Simulation summary

* Al3AsSb2 (P3m1), -3% biaxial strain in the (11-20) plane: PBE0 calculated bandgap 1.53 eV
* magnesium silicon nitride (P-6m2): WC (remark: doubtful: it includes the strain energy of another functional's geometry) E_form 0.42 eV per atom
* MgZnO2 (Pmn21), under uniaxial strain of -1% in the [010] direction: MACE-MPA-0 (machine-learned potential) volume per atom 12.2 A^3/atom
* Ge5STe4 (I4/mmm): PET-OMat-S (machine-learned potential) volume per atom 26.0 A^3/atom
* CdS (P3121): PET-OMAD-S (machine-learned potential) energy relative to zinc blende 87.95 meV/atom
* Ag3Y2In3 (P-6m2): PET-OMat-S (machine-learned potential) volume per atom 25.6 A^3/atom
* Sn3SiC2 (P3m1), at 2 gigapascals: DFT (LDA) (remark: doubtful) density of states within about 0.2 eV of the Fermi energy 0.291 states/eV per atom
* BaSrIrO4 (I4mm): SevenNet-0 (machine-learned potential) frequency of the lowest Γ-point optical mode (negative values denote imaginary frequencies) 70.63 cm⁻¹
* 24R-silicon carbide, under uniaxial strain of +1.5% in the [11-20] direction: PET-OMat-S (machine-learned potential) volume per atom 10.6 A^3/atom [expt.: unstrained SiC (24-layer polytype, R3m): volume 10.37 Å³/atom (diffraction)]
* Sr2PbNbO6 (P4/mmm): r²SCAN+rVV10 density of states within about 0.2 eV of the Fermi energy 0.085 states/eV per atom
* Ga2AlN3 (P3m1): WC calculated minimum direct energy gap 2.192 eV [expt.: Ga2AlN3 (alloy, P63mc): band gap 4.09 eV (film, photoluminescence peak)]
* gadolinium oxide (P-4m2): DFT-HSE06 total magnetic moment per atom 2.80 μB per atom